SrVF6 [R-3m, no. 166]; PBEsol; largest spin moment on one atom: 0.955 μB
Ni3SbI3 [Pm, no. 6], in the Zn3SbI3 lattice; HSE06 (remark: doubtful); largest spin moment on one atom: 1.439 μB
CaInVF6 [P312, no. 149], +2% strain applied along the [0001] axis; r2SCAN; largest spin moment on one atom: 1.856 μB; energy relative to the unstrained cell: -0.005 meV/atom; uniaxial stress, positive in tension: 0.318 GPa
CrTlF6 [R-3, no. 148]; HSE06; largest spin moment on one atom: 1.128 μB
SrCoInF7 [C2/c, no. 15]; PBE+U; largest spin moment on one atom: 2.780 μB
Li2MnCl4 [I-42m], +2.4% biaxial strain in the (001) plane; PBEsol+SOC; largest spin moment on one atom: 4.329 μB; largest orbital moment on one atom, in size: 0.003 μB
CaV2O5 [Pmmn, no. 59]; BEEF-vdW (remark: not the ground state); largest spin moment on one atom: 0.977 μB
SrFeSb2O6 [R3, no. 146]; PBEsol+SOC; largest spin moment on one atom: 3.643 μB; largest orbital moment on one atom, in size: 0.041 μB
LiCrTe2 [P-3m1, no. 164], uud state; LDA; largest spin moment on one atom: 2.999 μB; energy relative to the parallel start: -1.467 meV per Cr atom; vs measured: LiCrTe2 (P-3m1): ordered moment 2.36 μB (for Cr, 4 K, neutron powder diffraction)
layered perovskite Rb2NiF4, uud state; WC; largest spin moment on one atom: 1.691 μB; energy relative to the parallel start: 0.014 meV per Ni atom
Y3Co3Sn [Cmcm, no. 63]; PBEsol (remark: doubtful: two programs disagree under PBEsol); largest spin moment on one atom: 0.619 μB
ordered MgMnS1.5Se0.5 [Cm, no. 8], +2% strain applied along the [001] axis; HSE06; largest spin moment on one atom: 4.476 μB; energy relative to the unstrained cell: 1.987 meV/atom; uniaxial stress, positive in tension: 1.314 GPa
GdCuOSe [P4/nmm]; LDA; largest spin moment on one atom: 6.989 μB
ordered Mg0.5Zn0.5VO3 [Amm2, no. 38], uud state; PBEsol; largest spin moment on one atom: 1.000 μB; energy relative to the parallel start: -0.533 meV per V atom
Ag2MnSiS4 [I-42m, no. 121], magnetic configuration: parallel; r2SCAN; largest spin moment on one atom: 4.237 μB
TiRuO4 [C2/m, no. 12]; HSE06; largest spin moment on one atom: 1.488 μB